Simulation summary

Ga4AlAsBi4 (space group R3m) / DFT (PBEsol) / V/N: 29.9 Å³/atom
GaAl3PAs3 (space group Cm, #8) / r2SCAN0 / calculated min. direct gap: 3.355 eV
YScO3 (space group Imma, #74), at 10 GPa / DFT (LDA) / calculated band gap Eg: 3.65 eV [expt.: YScO3 (phase not stated): band gap = 5.8 eV (film, co-sputtered on Ge)]
MoSi2-type Au2Al (space group I4/mmm, #139), (001) in-plane biaxial strain of -1% / DFT (PBEsol) (remark: without LO-TO splitting) / highest-frequency Γ mode without LO–TO splitting: 210 cm-1
InGa6P7 (space group R3m, #160), (0001) biaxial strain, ε∥ = +2%, ε⊥ = 0 / hybrid DFT (HSE06) / calculated band gap Eg: 1.83 eV
Mg2YSbO6 (space group R-3) / r2SCAN+D3(BJ) / static dielectric constant κ: 10.8
ordered AlP0.625Sb0.375 (space group Pm, #6), (010) biaxial strain, ε∥ = +2.25%, ε⊥ = 0 / DFT (PBEsol) / strain energy: 12.04 meV per atom / average of the two in-plane principal stresses (tension taken as positive): 3.519 GPa
zinc blende CuO, +1.2% axial strain in the [110] direction / hybrid DFT (HSE06) / V/N: 11.2 Å³/atom [expt.: unstrained CuO (C2/c): volume = 9.85 Å³/atom (diffraction)]
Hf3ZnN (space group Pm-3m, #221) / HISS+SOC / V/N: 16.7 Å³/atom
RbAuC2 (space group P4/mmm, #123), constrained to the KAuC2 lattice / HSE06+BSE / binding energy of the first direct exciton: 0.731 eV
PbCd3Se2Te2 (space group Amm2, #38) / DD-RSH-CAM / calculated band gap Eg: 1.67 eV
Y4Te3S4 (space group C2/m, #12) / TM / heat of formation: -1.84 eV/atom
LaAgAl6 (space group P4/mmm, #123), constrained to the SrAgAl6 lattice / DFT (r2SCAN) / phonon contribution to the basal-plane electrical resistivity at 300 K: 28.37 μΩ·cm / e-ph resistivity at 300 K (I ∥ c): 50.30 μΩ·cm / electron-phonon coupling parameter: 0.420 / conduction-electron mean free path at 300 K: 8.096 nm
LiInSSe (space group I212121, #24), +3% strain along the [100] axis, no transverse cell relaxation / HISS / calculated min. direct gap: 3.244 eV
ScMoV4 (space group F-43m, #216) / PET-OMAD-S (machine-learned potential) / minimum optical phonon frequency ω_min at the Γ point (imaginary modes negative): 129.7 cm-1
Ga4CO4 (space group I-4, #82), +0.5% axial strain in the [110] direction / GFN1-xTB (tight binding) / strain energy: 0.119 meV per atom / uniaxial stress (tension positive): 0.532 GPa
CsC2O2 (space group C2/m, #12), -1.2% axial strain in the [010] direction / DFT (r2SCAN) / strain energy: 0.238 meV per atom / uniaxial stress (tension positive): -0.338 GPa
Mg3ZnSeTe3 (space group Pm) / HSE03 / calculated min. direct gap: 2.180 eV / directionally averaged hole effective mass (harmonic mean): 0.388 m₀
B19 WIr / DFT (PBEsol) / near-Fermi-level density of states (DOS, window half-width ≈ 0.2 eV): 0.611 states/eV per atom / mean carrier speed at the Fermi energy: 5.543 10⁵ m/s / Drude ħω_p (rms average over x, y and z): 6.715 eV / mean ρ0 × λ over crystal directions: 7.298 10⁻¹⁶ Ω m²
Ga2C (space group P63/mmc, #194) / hybrid DFT (HSE06) (remark: doubtful) / calculated min. direct gap: 2.197 eV
TiAlN2 (space group I41/amd, #141) / PET-OMat-S (machine-learned potential) / C44: 154.2 GPa / Poisson's ratio (Voigt–Reuss–Hill average): 0.230 / polycrystalline longitudinal sound velocity: 9.895 km/s / vt (polycrystal): 5.862 km/s / elastic-constant Debye temperature TD: 925.0 K
MgAgAl4 (space group C2/m), +2.4% biaxial strain in the (001) plane / DFT (r2SCAN) / longest Al bond length in the first coordination shell: 3.133 Å / strain along the (001) plane normal: -2.993 %
HfNb2Mo (space group Immm, #71) / DFT (PBEsol) / bulk modulus B0: 175 GPa
Ta2Sn (space group P63/mmc, #194), constrained to the Ta2Al lattice / DFT (LDA) / near-Fermi-level density of states (DOS, window half-width ≈ 0.2 eV): 0.723 states/eV per atom